How well do first-principles methods describe BaNd2PdO5 (P4/mbm)?

Volume
- expt.: 14.88 Å³/atom (diffraction)
- calculated, r²SCAN+rVV10: 14.87 Å³/atom
- calculated, r²SCAN: 15.04 Å³/atom